According to HSE06, Mg63Zn8GeN48 [P3] has a theoretical electronic band gap E_g with SOC included of 0.92 eV.
According to r2SCAN+rVV10, Pb15GdPS15 [I4mm] has an average volume per atom of 26.1 Å³ per atom.
At the r²SCAN level, TaGeAs [P4/nmm] (metal: Al) shows a reductive stability limit versus aluminum metal of 0.22 V and a theoretical Al capacity of the first reduction plateau of 245 mAh/g.
According to r²SCAN, a (110)-oriented surface of Ag3VO4 (silver orthovanadate) [P-43n] has a specific surface energy of 0.48 J/m^2.
At the r2SCAN+rVV10 level, GdBi30CrSe40S8 [P1] shows an enthalpy of formation of -0.45 eV per atom.
According to r²SCAN, a H interstitial in HfMnRh2 [Fm-3m] (remark: in a cell of 16 atoms) has a binding energy (BE) of one additional H atom of -0.32 eV and a lattice volume expansion due to a single hydrogen interstitial of 3.5 Å^3.
At the r²SCAN level, YBiSc2(BO3)4 [P1] shows a calculated density of 4.51 g cm⁻³ and an atomization energy per atom of 6.62 eV per atom.
At the r2SCAN+rVV10 level, a (103)-oriented CdZnTe2 surface [I-42d] shows a specific surface energy of 0.54 J/m^2.
According to HSE06, BiInS3 [Pm] has a theoretical band gap of 2.57 eV. When BiInS3 (Pnma) is measured, the band gap is 1.3 eV (film, 500 nm, optical absorption).
At the r²SCAN level, Fe2Ti3O9 [C2/c] shows an average volume per atom of 10.3 Å³ per atom.
According to PBEsol, W2Os3Ir3 [P2_1/m] has a bulk modulus B_0 of 391 GPa.
At the an estimate of Ce³⁺'s light (r2SCAN+U ΔSCF and a learned potential's force constants, scaled to measurement) level, Rb2Y3BO4N2 [R-3m] shows an estimated Ce³⁺ 5d→4f emission energy of 1.88 eV.
According to r2SCAN+rVV10, a (100)-oriented CdIn2O2Br4 surface [P2_1/c] has a specific surface energy of 0.09 J/m^2.
According to r2SCAN+rVV10, the (0001) surface of RbPtGa2 [R-3m] has a WF of 2.01 eV.
According to r²SCAN, Zr4Pt4In3Te [P-43m] has a magnetic moment of 0.00 μB/atom.
At the r²SCAN level, a (0001)-oriented Ni3Ga2Te2 surface [R-3m] (spin-restricted) shows a WF of 3.99 eV.